Simulation summary

[PBE+rVV10L] ordered Mg0.2Zn0.8O (R3m), neutral vacancy on the O sublattice (V(O)) (site 4 of 5), 30-site supercell, all Δμ = 0 relative to the elemental phases (remark: doubtful: it includes the strain energy of another functional's geometry): defect formation enthalpy ΔH_f = 3.83 eV
[r²SCAN] GaAl2P2As (Imm2), (010)-oriented surface, thickness t = 11.7 Å: theoretical lowest direct band-gap energy E_dir = 1.960 eV
[rev-vdW-DF2] CaCuP (P63/mmc), (11-20)-oriented surface, thickness t = 6.1 Å: ionization energy = 4.36 eV
[r²SCAN] TaNbN (P31m), neutral Ta vacancy, 27-atom cell: mean radial shift ⟨Δr⟩ of the defect's first neighbours (negative if inward) = 0.053 angstrom, largest displacement of a host atom = 0.156 angstrom
[r2SCAN+D3(BJ)] ordered GaSe0.5S0.5 (P3m1), sheet, 1L: theoretical E_gap = 2.70 eV
[r²SCAN] IrCoCuAl3 (P4mm), neutral Co-on-Al antisite (next to 6 Al, 4 Co and 4 Ir), 24-atom cell, from the pure elements: defect formation enthalpy ΔH_f = 1.72 eV
[AM05] Au3Ag3Sn2 (Amm2), Ni substituting for Au (site 2 of 2), 1 in 12 (remark: doubtful: it includes the strain energy of another functional's geometry): ΔE_sub = 0.28 eV
[r²SCAN] MoGeSi (Pmn21), (100)-oriented surface, thickness t = 6.8 Å: WF = 4.65 eV
[HSE06@PBE] Hf3S5Se (Cm), sheet, 2-layer-thick film: theoretical E_gap = 1.74 eV; vs expt.: bulk Hf3S5Se (alloy, P-3m1): band gap = 1.73 eV (300 K, optical absorption edge)
[vdW-DF2] PdNi7Ge4Si4 (Pm): electronic DOS in a window of about ±0.4 eV centered on the Fermi energy = 0.309 states/eV per atom
[PBEsol] L11 NiCu (R-3m) (remark: doubtful): electronic DOS in a window of about ±0.2 eV centered on the Fermi energy = 0.855 states/eV per atom
[r2SCAN+D3(BJ)] ordered In0.75Ga0.25Te0.5Se0.5 (P3m1), Pb-for-In substitution (Pb(In)) (next to 1 In and 3 Te), 1 in every 12 substituted (remark: doubtful: the moment doesn't fit the electron count, so bands are partly filled on this k-mesh): total spin magnetic moment of the cell = 0.744 μB, maximum local spin moment = 0.091 μB
[PBEsol] Cd6S3SeTe2 (P3m1), In-for-Cd substitution (In(Cd)) (site 6 of 6), 1 in every 18 substituted (remark: doubtful): lattice parameter c = 21.15 angstrom, average bond length at the dopant site (4 nearest neighbors) = 2.620 angstrom
[PBEsol] TaPtSi2 (Pmn21), (100)-oriented surface, thickness t = 3.5 Å: WF = 4.52 eV
[PET-OMat-S (machine-learned potential)] Sn2GeSeTe2 (P3m1) (remark: without LO-TO splitting): highest phonon wavenumber at q = 0 (without LO–TO splitting) = 157 1/cm
[PBE+D3(BJ)] SrZrTe6 (Amm2): electronic DOS in a window of about ±0.2 eV centered on the Fermi energy = 0.388 states/eV per atom
[PBEsol] HfGeSi4N8 (I-4): length of lattice vector a = 6.748 angstrom, lattice parameter c = 6.594 angstrom
[PBE] TaP (Fdd2): length of lattice vector a = 4.720 angstrom, length of lattice vector b = 4.721 angstrom, lattice parameter c = 11.40 angstrom, ρ_calc = 11.08 g/cm^3, mean distance to the closest neighbouring atom = 2.532 angstrom, mean bond length at the Ta site for 6-fold coordination = 2.539 angstrom; vs expt.: TaP (I41md): density = 11.1 g/cm³ (given as specific gravity)
[PBE] Ga5Sb4Bi (R3m), (11-20)-oriented surface, thickness t = 6.6 Å: mean distance to the closest neighbouring atom = 2.697 angstrom, distance between the top and bottom atomic planes of the slab = 5.131 angstrom, shortest interatomic distance = 2.671 angstrom
[LDA] LiAsSe2 (C2/m), (110)-oriented surface, thickness t = 16.2 Å (remark: doubtful: it includes the strain energy of another functional's geometry): specific surface energy = 0.26 J/m^2
[LDA] ordered Zr0.25Ti0.75N (C2/m): electronic DOS in a window of about ±0.2 eV centered on the Fermi energy = 0.415 states/eV per atom
[PBE] CoNiB2 (C2/m), Mn-for-Ni substitution (Mn(Ni)), 1 in every 6 substituted (remark: doubtful: the average over energy may be far from the value at the Fermi level itself, and can even change the other way): electronic DOS in a window of about ±0.4 eV centered on the Fermi energy = 0.446 states/eV per atom
[HSEsol] Y2ScAlO6, (11-20) film, thickness: approx. 8 Å: electron affinity (EA) = 1.99 eV
[rev-vdW-DF2] ordered W0.5Mo0.5S2 (R3m), neutral vacancy on the S sublattice (V(S)) (site 3 of 4), simulation box of 24 atoms: theoretical widest DOS gap near the Fermi level E_F = 0.403 eV, theoretical electronic gap between occupied and empty levels = 0.403 eV; vs expt.: W0.5Mo0.5S2 (R3m): optical gap = 1.87 eV (nanostructure, 1 layer, 295 K, reflectance contrast)